Task: estimate the PBEsol+D3(BJ) result for ferroelectric orthorhombic O₂Zr.
Answer: calculated E_g^dir 3.915 eV
As measured, O2Zr (monoclinic, P21/c) has a smallest direct gap of 5.3 eV (electron energy loss spectroscopy).